First-principles data

β-CoAl by RPBE => c$_{33}$ 286 GPa, c$_{44}$ 136 GPa, c$_{66}$ 136 GPa
monoclinic CePO$_4$ by LDA => bulk elastic modulus 128 GPa [experiment: bulk modulus 121 GPa (polycrystal)]
delafossite LaCuO2 in R-3m by r2SCANh (remark: without LO-TO splitting) => top zone-centre optical mode 657 1/cm [experiment: highest zone-centre phonon 652 cm⁻¹ (3-layer polytype, powder, Raman)]
rhombohedral K$_3$B$_6$O$_{10}$Cl in R3m by RPBE => volume 14.1 Å^3/atom [experiment: volume 12.99 Å³/atom (296 K, diffraction)]
PtCu3 in Pm-3m by PBEsol => volume 12.3 Å^3/atom
orthorhombic Li$_2$SiO$_3$ in Cmc2$_1$ by SCAN => unit-cell parameter a 9.338 angstrom, b-axis length 5.356 angstrom, lattice parameter c 4.653 angstrom [experiment: a = 9.394, b = 5.404, c = 4.649 Å (298 K, diffraction, on the paper's own axes)]
rutile NiF$_2$ in P4$_2$/mnm by vdW-DF-cx (remark: in its own antiferromagnetic order) => magnetic moment per atom 0.00 μB per atom
BaMn2As2 in I4/mmm by HSE06 (remark: in its own antiferromagnetic order) => magnetic moment per atom 0.00 μB per atom
thenardite-type Cd$_2$SiO$_4$ by r2SCAN+D3 => unit-cell parameter a 5.988 angstrom, b-axis length 9.755 angstrom, lattice parameter c 11.857 angstrom [experiment: a = 6.011 Å (single crystal, single-crystal X-ray diffraction, on the paper's own axes)]
α-K$_2$Hg$_3$Sn$_2$S$_8$ by AM05 => unit-cell parameter a 19.829 angstrom, b-axis length 9.951 angstrom, lattice parameter c 8.788 angstrom [experiment: a = 19.563, b = 9.853, c = 8.467 Å (293 K, diffraction, on the paper's own axes)]
cubic Li$_2$S by r2SCAN0 => unit-cell parameter a 5.671 angstrom [experiment: a = 5.708 Å (antifluorite)]
monoclinic K$_3$YF$_6$ by B3LYP (remark: without LO-TO splitting) => top zone-centre optical mode 454 1/cm
scacchite (MnCl$_2$) by SCAN => volume 23.3 Å^3/atom
CsLu7Se11 in Cmce by rev-vdW-DF2 => unit-cell parameter a 15.844 angstrom, b-axis length 13.845 angstrom, lattice parameter c 19.489 angstrom [experiment: a = 15.849, b = 13.858, c = 19.509 Å (293 K, diffraction, on the paper's own axes)]
cyanospinel K$_2$Zn(CN)$_4$ by HSE06 => bulk elastic modulus 17 GPa
WB4 in P63/mmc by HSE06+D3 => volume 8.0 Å^3/atom